Computed values

Task: estimate the r2SCAN meta-GGA result for Mn$_2$SrAsF$_3$ (I$\bar{4}$m2, No. 119) (remark: the magnetic order is undecided).
Answer: maximum local magnetic moment 4.00 Bohr magnetons, saturation magnetisation μ_0M_s 0.50 T and FM stabilisation energy against the most favourable competing order -343 meV per magnetic atom

Q: What does r2SCAN meta-GGA give for NaCuVF6 (P42nm)?
A: The maximum local magnetic moment is 1.37 Bohr magnetons and the saturation magnetisation μ_0M_s is 0.00 T.

Task: estimate the r2SCAN+U result for Co$_2$P$_2$O$_7$ (C2/m, No. 12).
Answer: maximum local magnetic moment 2.63 Bohr magnetons, saturation magnetisation μ_0M_s 0.00 T and FM stabilisation energy against the most favourable competing order -2 meV per magnetic atom

Task: estimate the r2SCAN+U result for NaFe2F7 (C2/c).
Answer: maximum local magnetic moment 4.05 Bohr magnetons, saturation magnetisation μ_0M_s 0.00 T and FM stabilisation energy against the most favourable competing order -121 meV per magnetic atom

Q: What does r2SCAN+U give for MnCu$_2$KO$_6$ (Cmcm, No. 63)?
A: The maximum local magnetic moment is 2.63 Bohr magnetons, the saturation magnetisation μ_0M_s is 0.00 T, the magnitude of the spin polarisation P at the Fermi energy is 100 % and the FM stabilisation energy against the most favourable competing order is -59 meV per magnetic atom.

Q: What does r2SCAN+U give for MnK$_2$CsO$_4$ (I$\bar{4}$2m, No. 121)?
A: The maximum local magnetic moment is 1.57 Bohr magnetons, the saturation magnetisation μ_0M_s is 0.00 T and the FM stabilisation energy against the most favourable competing order is -1 meV per magnetic atom.

Q: What does r2SCAN meta-GGA give for GaFe$_3$H (Pm$\bar{3}$m, No. 221)?
A: The maximum local magnetic moment is 2.41 Bohr magnetons, the saturation magnetisation μ_0M_s is 1.73 T, the magnitude of the spin polarisation P at the Fermi energy is 5 % and the FM stabilisation energy against the most favourable competing order is 141 meV per magnetic atom.

Q: What does r2SCAN+U+rVV10 give for MnO$_2$ (Pbcn, No. 60)?
A: The maximum local magnetic moment is 2.50 Bohr magnetons, the saturation magnetisation μ_0M_s is 0.00 T and the FM stabilisation energy against the most favourable competing order is -15 meV per magnetic atom.
In the lab, MnO2 (rutile, P42/mnm) shows an ordered moment of 2.34 μB (for Mn, neutron scattering).

Q: What does r2SCAN meta-GGA give for Cu$_2$Eu$_3$P$_2$N (R$\bar{3}$m, No. 166)?
A: The maximum local magnetic moment is 6.73 Bohr magnetons, the saturation magnetisation μ_0M_s is 1.57 T, the magnitude of the spin polarisation P at the Fermi energy is 91 % and the FM stabilisation energy against the most favourable competing order is 16 meV per magnetic atom.

Task: estimate the r2SCAN meta-GGA result for Fe$_3$Se$_4$ (C2/m, No. 12) (remark: the magnetic order is undecided).
Answer: maximum local magnetic moment 3.29 Bohr magnetons, saturation magnetisation μ_0M_s 0.00 T, magnitude of the spin polarisation P at the Fermi energy 0.0 % and FM stabilisation energy against the most favourable competing order -157 meV per magnetic atom
Experimentally, Fe3Se4 (C2/m) has an ordered moment of 2.89 μB (monoclinic Cr3S4 type, powder, for Fe, 4.2 K, neutron diffraction) and a saturation magnetisation of 0.101 T (monoclinic, NiAs type with ordered vacancies, single crystal, 90 K, torque).

Q: What does r2SCAN meta-GGA give for Ta$_3$FeS$_6$ (P6$_3$22, No. 182) (remark: the magnetic order is undecided)?
A: The maximum local magnetic moment is 3.20 Bohr magnetons, the saturation magnetisation μ_0M_s is 0.23 T, the magnitude of the spin polarisation P at the Fermi energy is 13 % and the FM stabilisation energy against the most favourable competing order is 3 meV per magnetic atom.

Task: estimate the r2SCAN+rVV10 result for FeZnCs$_2$O$_4$ (I$\bar{4}$, No. 82).
Answer: maximum local magnetic moment 2.89 Bohr magnetons, saturation magnetisation μ_0M_s 0.00 T and FM stabilisation energy against the most favourable competing order -8.6 meV per magnetic atom